Compound; Space group; Case; Theory; Remark; Result; measured
Sc2InTe; R3m; -; HSE06; -; formation enthalpy -0.73 eV atom⁻¹; -
NaGdSe2; R-3m; -; HSE06; -; cell volume per atom 26.3 A^3/atom; -
Cr3N2; R-3m; -; PBEsol; -; cell volume per atom 8.6 A^3/atom; -
ZnIn3PTe4; P1; -; PBEsol; -; computed band gap 0.74 eV; -
CsVS3; C2221; -; r²SCAN; without LO-TO splitting; top zone-centre optical mode 493 cm⁻¹; -
Al4P3As; P-4m2; +2% biaxial strain in the (001) plane; PBEsol; -; lowest zone-centre optic mode frequency (negative when imaginary) 95.52 cm⁻¹; -
coloradoite (HgTe); -; -; r²SCAN; doubtful: two programs disagree under PBEsol; "direction-averaged lattice contribution to the thermal conductivity at 300 K 1.414 W/(m·K); mean κ_lat of the monoisotopic crystal at T = 300 K 1.417 W/(m·K)"; thermal conductivity = 2 W/(m K) (298 K, undoped)
B7NP6; I-4m2; -3.6% uniaxial strain parallel to [001]; HSE06; -; cell volume per atom 10.4 A^3/atom; -
Zr2TiMnAl3; P6mm; -; r²SCAN; doubtful; "volumetric mass density 4.920 g/cm^3; avg. NN distance rNN 2.697 Å; a 5.250 Å; cell parameter along the c axis 5.177 Å; average bond length from Zr to its 15 closest atoms 3.119 Å"; -
MgHg2S3; Cc; +3.6% uniaxial strain along [010], other dimensions held; HSE06; without LO-TO splitting; top zone-centre optical mode 317 cm⁻¹; -
VMo2N3; R32; -; HSE06; doubtful: it includes the strain energy of another functional's geometry; formation enthalpy -0.67 eV atom⁻¹; -
ZnO; I4/m; -; r²SCAN; -; "volumetric mass density 4.821 g/cm^3; avg. NN distance rNN 1.897 Å; a 8.197 Å; cell parameter along the c axis 3.338 Å; mean distance d_avg of the 4 nearest atoms from the Zn site 1.977 Å"; ZnO (P63mc): density = 5.606 g/cm³ (bulk)
MoSiSb; P4/nmm; -; LDA; doubtful: it includes the strain energy of another functional's geometry; formation enthalpy -0.20 eV atom⁻¹; -
ScAlN2; P4/nmm; -; LDA; -; formation enthalpy -1.86 eV atom⁻¹; -
Ba2YAlO5; Imma; -; PBEsol; -; static εr 24.4; -
ZrRuSi; Pnma; -; LDA; doubtful: the average over energy may be far from the value at the Fermi level itself, and can even change the other way; D(E) averaged from about 0.4 eV below to about 0.4 eV above EF 0.550 states/eV per atom; -
BaPb2Te3; P-3m1; -; rVV10+SOC; -; computed min. direct gap 0.460 eV; -
Ba2MnZn2As2O2; I4/mmm; (001) in-plane biaxial strain of +1%; r²SCAN; without LO-TO splitting; top zone-centre optical mode 374 cm⁻¹; -
Ba2ZrTiN4; P4mm; (001) in-plane biaxial strain of +1.2%; DD-RSH-CAM; -; computed band gap 2.38 eV; -
RbMgInBr6; P312; -; PBEsol; -; conduction-band effective mass 0.56 m_e; -
Ge3Si; Pmma; +1.5% biaxial strain in the (010) plane; rSCAN; -; "energy relative to the unstrained structure 5.652 meV atom⁻¹; average in-plane normal stress (+ tensile, − compressive) 2.659 GPa"; -
Al2VAsO8; F-43m; -; r²SCAN; -; "directionally averaged hole effective mass (harmonic mean) 1.597 m_e; highest zone-center phonon frequency of the computed cell 1016 cm⁻¹; ΔE_mix vs. Fd-3m AlVO4 and Fd-3m AlAsO4 1.765 meV atom⁻¹"; -
Au2CuSn; R3m; (10-10) in-plane biaxial strain of -1.5%; rev-vdW-DF2; -; cell volume per atom 19.0 A^3/atom; -
CaCN2; R-3m; -; LDA; -; cell volume per atom 13.7 A^3/atom; volume = 14.54 Å³/atom (diffraction)